First-principles data

Task: estimate the r²SCAN result for Ba<sub>3</sub>NiTa<sub>2</sub>O<sub>9</sub> (barium nickel tantalate) [P-3m1].
Answer: lattice parameter along the a axis 5.761 Å, cell parameter along the c axis 7.088 Å, calculated density 7.960 g/cm3 and average nearest-neighbor distance 2.163 Å
In experiments on it, a = 5.755, c = 7.075 Å (diffraction) and the density is 8.017 g/cm³ (1:2 ordered hexagonal perovskite, theoretical density from lattice parameters).